PET-OMat-S (machine-learned potential) gives CaPdPO6 (P312) a V/N of 11.7 Å3/atom. PET-OMat-S (machine-learned potential) predicts that Cu₅Sn (#65) (under 8 GPa pressure) has a V/N of 12.8 Å3/atom. r2SCAN-L predicts that BaAg₂AlSe₄ (#23) has a V/N of 26.0 Å3/atom. r2SCAN predicts that V₃Mo₅ (#123) has a V/N of 14.7 Å3/atom. PBEsol gives CoNiRu (#156) a V/N of 11.6 Å3/atom. Experiment gives Pd (Fm-3m) a volume of 14.71 Å³/atom (diffraction). EAM (force field) gives palladium a V/N of 14.7 Å3/atom. r2SCAN+rVV10 gives HfMo₂SnS₈ (#10) (under 4 GPa pressure) a V/N of 18.7 Å3/atom. PET-OMAD-S+D3(BJ) (machine-learned potential) predicts that NaLuTe₂ (#166) has a V/N of 28.0 Å3/atom. PET-OMat-S (machine-learned potential) gives Sc3VRu4 (R-3m) (-0.75% biaxial strain in the (0001) plane) a V/N of 15.6 Å3/atom. r2SCAN gives In5GaAs2Sb4 (Pm) a V/N of 25.8 Å3/atom. MACE-MPA-0+D3(BJ) (machine-learned potential) predicts that CH₄N₂O (#14) has a V/N of 9.6 Å3/atom. r2SCAN predicts that CoGa2S4 (I-4) (spins parallel) has a V/N of 20.6 Å3/atom.